Sr$_{2}$Pb$_{2}$Bi$_{2}$AsCl$_{3}$ [Cm]; PET-MAD-S 1.6 (machine-learned potential); formation energy -1.24 eV per atom
AlGaZnO$_{4}$ [R3m], N at the O position (next to 3 Ga), 6.25% N; DFT (PBE); lattice constant a 3.158 Å; lattice constant c 26.19 Å; mean distance from the doped site to its 3 nearest neighbours 1.827 Å; change in volume per atom 0.697 %
ordered Hf$_{0.5}$Ti$_{0.5}$N [P4/mmm]; DFT (PBE) (remark: doubtful: it includes the strain energy of another functional's geometry); energy of mixing from HfN and TiN in the Fm-3m structure 30.80 meV/atom
2H-tin disulfide [P$\bar{3}$m1]; PET-MAD-S 1.6+D3(BJ) (machine-learned potential); volume 22.9 Å³ per atom
B20 nickel monosilicide [P2$_{1}$3], In at the Si position, 6.25% In; DFT-LDA; density of states within about 0.4 eV of the Fermi level 0.377 states/eV per atom
Ba2Ag4HfZrO8 [P-1]; MACE-MPA-0 (machine-learned potential); transverse speed of sound in a polycrystal 2.094 km/s; elastic Debye temperature 264.0 K
SrB6 [Pm-3m], La substituting for Sr, 1 in 8; r2SCAN meta-GGA; substitution energy -0.95 eV
YSc$_{4}$N$_{5}$ [I4/m], (001) surface plane, 6.8 Å film; DFT (PBEsol); electron affinity 3.29 eV
manganese phosphide [Pnma], (001) surface plane, 8.7 Å film; DFT (PBEsol) (remark: doubtful); density of states within about 0.2 eV of the Fermi level 1.293 states/eV per atom
β-indium monoselenide; HSEsol; calculated smallest direct gap 1.048 eV [experimental value: band gap 1.28 eV]
indium(III) telluride [Immm], neutral Te vacancy (site 1 of 4), 30-atom cell; DFT (PBE); density of states within about 0.4 eV of the Fermi level 0.483 states/eV per atom
Au3Cu [Pm-3m], (111) surface, 9.2 Å film; DFT (PBEsol); mean distance to the nearest neighbour 2.748 Å; distance between the film's outermost nuclei 6.929 Å; shortest distance between two atoms 2.717 Å
Si3GeC2O4 [C2], sheet, 1 layer; MACE-MPA-0+D3(BJ) (machine-learned potential); formation energy -1.39 eV per atom
indium nitride, (11$\bar{2}$0)-oriented slab, about 7 Å thick; PBE0@PBE; ionization potential 6.33 eV
HfTiSi2 [Pmc21], (010) surface, 5.1 Å film; DFT (PBE); work function 4.13 eV
Hf$_{2}$ZrTi$_{2}$S$_{10}$ [C2]; PBE+D3(BJ) (remark: doubtful: the gap is so narrow that the bands may be inverted); hole mass (harmonic mean over directions) 0.508 m_e
LaPd$_{5}$ [P6/mmm]; DFT (PBEsol); lattice constant a 5.297 Å; lattice constant c 4.422 Å [experimental value: a = 5.3, c = 4.431 Å (diffraction)]
Hf2SSeTe2 [Pm], sheet, 2 layers; rev-vdW-DF2; density of states within about 0.2 eV of the Fermi level 0.178 states/eV per atom
PbHgS$_{2}$ [R3m]; DFT-LDA; calculated widest gap near the Fermi level 0.703 eV; calculated gap between filled and empty levels 0.703 eV
Hf4C3N [Pm-3m], Ti substituting for Hf (next to 4 C and 2 N), 1 in 16; DFT (PBEsol); lattice constant a 4.562 Å; mean distance from the doped site to its 6 nearest neighbours 2.254 Å; change in volume per atom -0.979 %
CdHgSSe [P3m1], (11$\bar{2}$0) surface plane, 4.2 Å film; revPBE; calculated smallest direct gap 2.110 eV
BeZnO$_{2}$ [P3m1], (11$\bar{2}$0) surface plane, 7.4 Å film; DFT-LDA (remark: doubtful: it includes the strain energy of another functional's geometry); surface energy 0.96 J/m²
HfSSe [P2$_{1}$/m], free-standing 2D crystal, 3 layers; PBE+D3(BJ); ionization potential 5.75 eV
SrMg$_{2}$CO [P3m1], (11$\bar{2}$0) surface plane, 7.5 Å film; DFT (PBEsol); surface energy 0.87 J/m²